Compound, Symmetry, Case, lab value, Theory, Remark, Result
In₆TeS₅, -, 2D form, -, RPBE, doubtful: it includes the strain energy of another functional's geometry, ΔHf -0.47 eV per atom
Ru2ZnSi, P4/mmm, -, -, PBE, doubtful: it includes the strain energy of another functional's geometry, ΔHf -0.33 eV per atom
Al13Os4, P-1, "Sn substituting for Al (site 7 of 7), 1 in 26", -, r2SCAN+rVV10, doubtful: it includes the strain energy of another functional's geometry, substitution energy 1.80 eV
ScPd5I2, I4/mmm, -, -, PBE+D3(BJ), -, ΔHf -0.62 eV per atom
CsGaS₂-mC16, -, "v_{S}⁰ center, vs. pure elements, 32 atoms/cell", -, PBE, -, formation enthalpy 2.31 eV
monoclinic PtGeO₃, Cc, -, -, PBEsol, -, a-axis lattice constant 4.373 Å; length of lattice vector b 11.74 Å; length of lattice vector c 5.051 Å; volumetric mass density 8.929 g/cc; mean nearest-neighbor separation 1.919 Å; conventional unit cell angle β 115.0 °
KCu3S2, C2/m, "(100) surface, 6.6 Å film", -, PET-OMAD-S (machine-learned potential), -, E_surf 0.31 J m-2
rhombohedral CuInGe₂O₆, R3, -, -, r²SCAN, -, volumetric mass density 6.466 g/cc; mean nearest-neighbor separation 1.919 Å; a-axis lattice constant 5.046 Å; length of lattice vector c 14.66 Å; average distance d_avg from Ge to the 6 nearest atoms 1.912 Å
tetragonal Sc₅MnAl₂C₂, I4/mmm, -, -, MACE-MPA-0 (machine-learned potential), doubtful: the cell and its end members may not have kept one structure, energy relative to the composition-weighted average of Mn₃AlC and Sc₃AlC in their Pm3̄m forms 57.22 meV/atom
orthorhombic Ti₄Si₃Ge, Fmmm, "v_{Ge}⁰ center, 32 atoms per supercell", -, LAK, -, average DOS within approximately ±0.4 eV of the Fermi level 0.630 states/eV per atom
cubic CuSe, F4̄3m, -, -, r²SCAN, -, average DOS within approximately ±0.2 eV of the Fermi level 0.796 states/eV per atom; average band velocity magnitude at EF 5.342 10⁵ m/s
tetragonal Ca₂Au₂Pb (100) surface, P4/mbm, 4.0 Å thick film, -, PET-OMAD-S (machine-learned potential), -, E_surf 0.83 J m-2
monoclinic In₃GaN₄, Pm, -, -, PBE, -, a-axis lattice constant 5.647 Å; length of lattice vector b 3.477 Å; length of lattice vector c 6.053 Å
FeB-type TiSi, Pnma, -, formation enthalpy -159 kJ/mol, PBEsol, -, ΔHf -0.86 eV per atom
SiGe2N4, I-42d, "neutral N interstitial, 28-atom cell, from the pure elements", -, r²SCAN, -, formation enthalpy 4.49 eV
GeSiO3, R-3, "sheet, 1 layer", -, LDA, -, ionization potential 6.07 eV
orthorhombic RbBr, Immm, "Ba_{Rb} center, +3% (110) epitaxial strain, dopant fraction 1/16", undoped RbBr (Fm-3m): band gap 7.2 eV, PBE, -, calculated widest DOS gap near the Fermi level EF 3.933 eV; calculated highest occupied to lowest unoccupied eigenvalue gap 0.000 eV
rhombohedral Cd₃Hg₂S₃Se₂ (112̄0) surface, R3m, 8.6 Å thick film, -, r²SCAN, -, ionization potential 5.90 eV
monoclinic Si, C2/m, "Ga_{Si} center (site 2 of 4), 3.12% Ga-doped", -, r²SCAN, -, a-axis lattice constant 13.91 Å; length of lattice vector b 3.836 Å; length of lattice vector c 6.335 Å; ⟨d⟩ from the doped site to its 4 NNs 2.423 Å; change in average atomic volume 0.402 %
wurtzite MgO (112̄0) surface, -, 6.6 Å thick film, MgO (Fm-3m): ionisation energy 6.7 eV (MIES), HSE06+D3(BJ), -, ionization potential 6.77 eV
CuPbO2, P4mm, -, -, LDA, -, calculated band gap 0.00 eV
monoclinic HfO₂, P2₁/c, -, band gap 5.7 eV (monoclinic), HSE06@PBE, -, calculated band gap 5.91 eV
monoclinic ZrSn₃S₈, C2/m, -, -, r2SCAN+D3(BJ), -, a-axis lattice constant 13.38 Å; length of lattice vector b 3.658 Å; length of lattice vector c 12.74 Å; volumetric mass density 4.228 g/cc; mean nearest-neighbor separation 2.561 Å; conventional unit cell angle β 117.6 °
CdO, Fm-3m, -, -, optB86b-vdW, -, average DOS within approximately ±0.2 eV of the Fermi level 0.045 states/eV per atom